DFT results

We ran r2SCAN+rVV10 on omeiite (As2Os) and found that its enthalpy of formation is -0.30 eV per atom.

We ran PBEsol on B4Mn2Ti in Immm and found that its enthalpy of formation is -0.73 eV per atom.

When La3Sb5O12 in I-43m is calculated with HSE06, the enthalpy of formation is -2.23 eV per atom.

We ran r2SCAN+rVV10 on O2PbRb2 in P-1 and found that its enthalpy of formation is -1.41 eV per atom.

When Cd3HgO4 in Pm-3m is calculated with HSEsol, the enthalpy of formation is -0.84 eV per atom.

As measured, MgO5Ti2 (Cmcm) has a formation enthalpy of -2509 kJ/mol (298 K, NIST-JANAF thermochemical tables). We ran HSE06 on karrooite (MgO5Ti2) in Cmcm and found that its enthalpy of formation is -3.15 eV per atom.

When Sc15W16SbN48 in R3 is calculated with r2SCANh, the enthalpy of formation is -1.01 eV per atom.

We ran HSE06 on BaO12Sr3Ti4 in I4mm and found that its enthalpy of formation is -3.26 eV per atom.

We ran r2SCAN+U on Ca2MoO6Ta in P21/m and found that its enthalpy of formation is -3.08 eV per atom.

When Bi2OSr3 in Cmcm is calculated with r2SCAN+rVV10, the enthalpy of formation is -1.67 eV per atom.

We ran r2SCAN+rVV10 on Y6Fe2In in Immm and found that its enthalpy of formation is -0.13 eV per atom.

We ran r2SCAN on Ba3O6S in Fm-3m and found that its enthalpy of formation is -2.28 eV per atom.

We ran r2SCAN on Br6Na3Sm in R3 and found that its enthalpy of formation is -1.94 eV per atom.

In the lab, F2Sr (Fm-3m) shows a formation enthalpy of -1217 kJ/mol (298 K, experimental value from the JANAF tables). We ran r2SCAN on cubic F2Sr and found that its enthalpy of formation is -4.24 eV per atom.

We ran r2SCAN on Ba4O3 in R-3m and found that its enthalpy of formation is -2.32 eV per atom.

In experiments on Bi2O2Se (I4/mmm), the formation enthalpy is -438 kJ/mol (give or take 0.035, at 298 K, from decomposition pressures). We ran vdW-DF-cx on Bi2O2Se in I4/mmm and found that its enthalpy of formation is -1.06 eV per atom.

We ran r2SCAN+rVV10 on Ca3SnTe4 in P4/mmm and found that its enthalpy of formation is -1.50 eV per atom.

We ran r2SCAN+rVV10 on BiCa5Sn2 in I4/mcm and found that its enthalpy of formation is -0.87 eV per atom.

We ran r2SCAN on CuMg2InS4 in Pmn21 and found that its enthalpy of formation is -1.13 eV per atom.

When Cu3Mg2Zn in P63/mmc is calculated with r2SCAN, the enthalpy of formation is -0.17 eV per atom.

We ran r2SCAN+rVV10 on BiPu2Rh2 in P4/mbm and found that its enthalpy of formation is -0.63 eV per atom.

When InGaSe3 in P61 is calculated with r2SCAN, the enthalpy of formation is -0.71 eV per atom.

When MgBe2N2 in P-3m1 is calculated with HSE06, the enthalpy of formation is -1.13 eV per atom.

When Mg2PN3 in Cmc21 is calculated with r2SCAN, the enthalpy of formation is -1.12 eV per atom.